Compound, Space group, System, Method, Result, measured
ScAlIn2O6, R3, -, DFT-PBE, calculated widest band gap in the vicinity of the Fermi level 2.754 eV; calculated highest occupied to lowest unoccupied eigenvalue gap 2.754 eV, -
zirconium titanate, Pmn2_1, -, DFT-PBEsol, E_form -3.19 eV per atom, ZrTiO4 (Pbcn): formation enthalpy -2024.1 kJ/mol (298 K)
TiMoC2, R-3m, "V(Ti) (q = 0) defect, 28 atoms/cell", DFT-PBE, average outward displacement of the defect's nearest neighbors 0.022 Å; maximum displacement of a host atom from its unrelaxed position 0.152 Å, -
CoTe2, Pnnm, -, DFT-PBEsol, unit-cell parameter a 5.261 Å; cell length b 6.190 Å; length of lattice vector c 3.862 Å, "a = 5.318, b = 6.319 Å (orthorhombic marcasite, single crystal, 293 K, Pnnm setting, single-crystal X-ray diffraction, on the paper's own axes)"
NaInSe2, R-3m, "(11-20) surface, 4.0 Å thick layer", vdW-DF, CBM depth below vacuum 3.30 eV, -
Zn6SeTe5, C2, -, DFT-PBEsol, CBM effective mass 0.09 m0, -
CoCuAl2, Cmme, -, DFT-PBE, density of states N(E) averaged over approximately E_F ± 0.2 eV 0.117 states/eV per atom, -
elemental ruthenium, Fm-3m, -, DFT-r2SCAN, density of states N(E) averaged over approximately E_F ± 0.4 eV 1.005 states/eV per atom, -
Co4SiGe, P2_1/m, "(010) surface, 5.6 Å thick layer", DFT (LDA), magnetic moment per atom 0.59 Bohr magnetons per atom, -
breithauptite (nickel monoantimonide), -, "(11-20) surface, 7.8 Å thick layer", DFT-r2SCAN, calculated band-gap energy 0.00 eV, -
Na5LiCl4Br2, C2, -, DFT-PBEsol, mean clamped-ion dielectric constant 2.761; mean long-wavelength refractive index 1.661, -
SnCSi6, R3m, -, GFN1-xTB (tight binding), density of states N(E) averaged over approximately E_F ± 0.4 eV 0.350 states/eV per atom, -